Simulation summary

Formula & Symmetry & Theory & Result & experimental value \\
\hline
hexagonal close-packed Re & - & PET-OMAD-S (machine-learned potential) & polycrystalline shear modulus in the Voigt-Reuss-Hill approximation 131.2 GPa; VRH-averaged elastic modulus E 347.6 GPa; stiffness matrix element C11 509.2 GPa; stiffness matrix element C12 254.3 GPa; stiffness matrix element C13 237.6 GPa; stiffness matrix element C33 502.3 GPa & shear modulus 181 GPa (hcp), Young's modulus 469 GPa (hcp, 293 K), C11 616 GPa (single crystal), C12 273 GPa (hexagonal, single crystal, 298 K), C13 195.9 GPa (hexagonal, single crystal, 293 K, ultrasonic), C33 682.7 GPa (single crystal, 298 K, adiabatic) \\
CaHfSb & P4/nmm, no. 129 & AM05+SOC & electronic density of states near the Fermi level (within about 0.2 eV) 0.382 states/eV per atom & - \\